| Compound | Symmetry | System | Theory | Remark | Result | measured |
|---|---|---|---|---|---|---|
| AgCuGeTe4Zn | I-4, no. 82 | lead dopant on a silver site (PbAg), 1 in 4 | r2SCAN | - | a-axis lattice constant 6.210 angstrom; unit-cell parameter c 12.40 angstrom; avg. dopant–NN distance (4 neighbors) 3.058 angstrom; volume change per atom 3.542 % | - |
| ThGe | Fm-3m | Si substituting for Ge, 1 in 16 | r2SCAN | - | a-axis lattice constant 6.088 angstrom; avg. dopant–NN distance (6 neighbors) 3.034 angstrom; volume change per atom -0.107 % | - |
| ordered Ga0.75Al0.25Sb | C2221, no. 20 | lead dopant on an aluminum site (PbAl), 1 in 4 | r2SCAN | - | a-axis lattice constant 12.39 angstrom; unit cell dimension b 12.39 angstrom; unit-cell parameter c 6.198 angstrom; avg. dopant–NN distance (4 neighbors) 2.928 angstrom; volume change per atom 2.605 % | - |
| SSc8 | P-62m, no. 189 | - | r2SCAN | - | a-axis lattice constant 8.227 angstrom; unit-cell parameter c 3.500 angstrom; theoretical density 3.171 g/cm3; mean NN distance 2.901 angstrom; average nearest-neighbor distance around S (CN = 6) 2.700 angstrom | - |
| Sr5Tl3 | Fmmm, no. 69 | gallium dopant on a thallium site (GaTl) (10-fold site), 1 in 12 | r2SCAN | - | a-axis lattice constant 12.41 angstrom; unit cell dimension b 12.42 angstrom; unit-cell parameter c 16.24 angstrom; avg. dopant–NN distance (10 neighbors) 3.711 angstrom; volume change per atom -0.618 % | - |
| As4Co2Pd2Ti3 | Pm, no. 6 | iridium dopant on a palladium site (IrPd) (10-fold site), 1 in 6 | r2SCAN | - | a-axis lattice constant 6.258 angstrom; unit cell dimension b 3.774 angstrom; unit-cell parameter c 7.165 angstrom; avg. dopant–NN distance (10 neighbors) 2.715 angstrom; volume change per atom -0.373 % | - |
| Al2InN6Sc3 | Pm, no. 6 | tin dopant on an aluminum site (SnAl) (site 2 of 2), 1 in 8 | PBEsol | - | a-axis lattice constant 4.459 angstrom; unit cell dimension b 4.435 angstrom; unit-cell parameter c 6.877 angstrom; avg. dopant–NN distance (6 neighbors) 2.225 angstrom; volume change per atom 1.317 % | - |
| CoIr7 | Fm-3m, no. 225 | copper dopant on a cobalt site (CuCo), 1 in 4 | r2SCAN | - | a-axis lattice constant 7.642 angstrom; avg. dopant–NN distance (12 neighbors) 2.717 angstrom; volume change per atom 0.018 % | - |
| ScIrRh6 | Fm-3m | Lu substituting for Sc, 1 in 4 | r2SCAN | - | a-axis lattice constant 7.701 angstrom; avg. dopant–NN distance (12 neighbors) 2.755 angstrom; volume change per atom 0.710 % | - |
| MnRh2Ga | Fm-3m | - | r2SCAN | - | a-axis lattice constant 6.021 angstrom | - |
| CaSe8Y6 | Fm-3m, no. 225 | sulfur dopant on a selenium site (SSe) (5-fold site), 6.25% S | r2SCAN | - | a-axis lattice constant 11.48 angstrom; avg. dopant–NN distance (5 neighbors) 2.795 angstrom; volume change per atom -0.686 % | - |
| Ag19Cu12Pd | R3m, no. 160 | - | r2SCAN | - | a-axis lattice constant 5.614 angstrom; unit-cell parameter c 53.31 angstrom | - |
| Au4Sc | I4/m, no. 87 | - | r2SCAN | - | a-axis lattice constant 6.603 angstrom; unit-cell parameter c 4.062 angstrom; theoretical density 15.62 g/cm3; mean NN distance 2.886 angstrom; average nearest-neighbor distance around Sc (CN = 12) 2.917 angstrom | - |
| RuAsP | P2/m | S substituting for P, 12.5% S | r2SCAN | - | a-axis lattice constant 5.264 angstrom; unit cell dimension b 2.982 angstrom; unit-cell parameter c 6.048 angstrom; avg. dopant–NN distance (4 neighbors) 2.443 angstrom; volume change per atom 0.574 % | - |
| AlTi7 | Fm-3m, no. 225 | - | r2SCAN | - | a-axis lattice constant 8.166 angstrom | - |
| BaCaSb2Zn | Cmc21, no. 36 | - | r2SCAN | - | a-axis lattice constant 4.657 angstrom; unit cell dimension b 18.35 angstrom; unit-cell parameter c 7.414 angstrom | - |
| IrO6RuSr | P312, no. 149 | - | r2SCAN | doubtful | a-axis lattice constant 5.259 angstrom; unit-cell parameter c 5.211 angstrom | - |
| IrN2 | P21/c | Pt substituting for Ir, 1 in 12 | r2SCAN | - | a-axis lattice constant 4.845 angstrom; unit cell dimension b 4.898 angstrom; unit-cell parameter c 4.878 angstrom; avg. dopant–NN distance (6 neighbors) 2.089 angstrom; volume change per atom 0.572 % | - |
| In6Mg6Sr | C2/m, no. 12 | - | r2SCAN | - | a-axis lattice constant 12.17 angstrom; unit cell dimension b 9.849 angstrom; unit-cell parameter c 6.163 angstrom | - |
| CuAlSe2 | R3m | Pb substituting for Al, 1 in 7 | r2SCAN | - | a-axis lattice constant 4.010 angstrom; unit-cell parameter c 19.59 angstrom; avg. dopant–NN distance (4 neighbors) 2.936 angstrom; volume change per atom 4.114 % | - |
| Ag3Bi3ZrS8 | R-3m | - | PBEsol | - | a-axis lattice constant 7.914 angstrom; unit-cell parameter c 18.43 angstrom | - |
| rutile O2W | P42/mnm, no. 136 | - | r2SCAN | - | a-axis lattice constant 4.966 angstrom; unit-cell parameter c 2.674 angstrom; theoretical density 10.87 g/cm3; mean NN distance 1.965 angstrom; separation of the closest pair of atoms 1.965 angstrom | O2W (monoclinic, P21/c): density = 10.8 g/cm³ (298 K) |
| Ga2Al3BN6 | R3 | Ge substituting for Ga (site 2 of 2), 1 in 8 | r2SCAN | - | a-axis lattice constant 5.296 angstrom; unit-cell parameter c 14.72 angstrom; avg. dopant–NN distance (4 neighbors) 2.007 angstrom; volume change per atom 0.821 % | - |
| GeSb2Te4 | R3m, no. 160 | cobalt dopant on a germanium site (CoGe), 1 in 4 | rev-vdW-DF2 | - | a-axis lattice constant 4.195 angstrom; unit-cell parameter c 42.07 angstrom; avg. dopant–NN distance (3 neighbors) 2.615 angstrom; volume change per atom -3.666 % | - |
| Co5Ga3 | Cmmm, no. 65 | indium dopant on a gallium site (InGa) (8-fold site), 1 in 12 | r2SCAN | - | a-axis lattice constant 5.720 angstrom; unit cell dimension b 8.138 angstrom; unit-cell parameter c 4.054 angstrom; avg. dopant–NN distance (8 neighbors) 2.571 angstrom; volume change per atom 1.890 % | - |
| Ga2Al3PAs4 | R3m | - | r2SCAN | - | a-axis lattice constant 3.983 angstrom; unit-cell parameter c 48.77 angstrom | - |
| BaBiHK2 | P2/m, no. 10 | lanthanum dopant on a barium site (LaBa), 1 in 6 | r2SCAN | - | a-axis lattice constant 5.237 angstrom; unit cell dimension b 5.246 angstrom; unit-cell parameter c 5.784 angstrom; avg. dopant–NN distance (2 neighbors) 2.535 angstrom; volume change per atom -2.018 % | - |
| N4Ta2TiW | P3m1, no. 156 | niobium dopant on a tantalum site (NbTa) (site 1 of 2), 1 in 8 | r2SCAN | - | a-axis lattice constant 2.903 angstrom; unit-cell parameter c 11.36 angstrom; avg. dopant–NN distance (6 neighbors) 2.226 angstrom; volume change per atom 0.046 % | - |
| Rh2Yb | Fd-3m, no. 227 | - | PBEsol | - | a-axis lattice constant 7.408 angstrom | a = 7.432 Å (diffraction) |
| Co3Ge4La2Ru | P-4m2, no. 115 | - | r2SCAN | - | a-axis lattice constant 4.162 angstrom; unit-cell parameter c 10.17 angstrom | - |
| ordered InAs0.25Sb0.75 | Pm, no. 6 | - | r2SCAN | - | a-axis lattice constant 7.487 angstrom; unit cell dimension b 4.549 angstrom; unit-cell parameter c 7.872 angstrom | - |
| Ge6PbSi5 | P3m1, no. 156 | - | r2SCAN | - | a-axis lattice constant 3.977 angstrom; unit-cell parameter c 19.96 angstrom | - |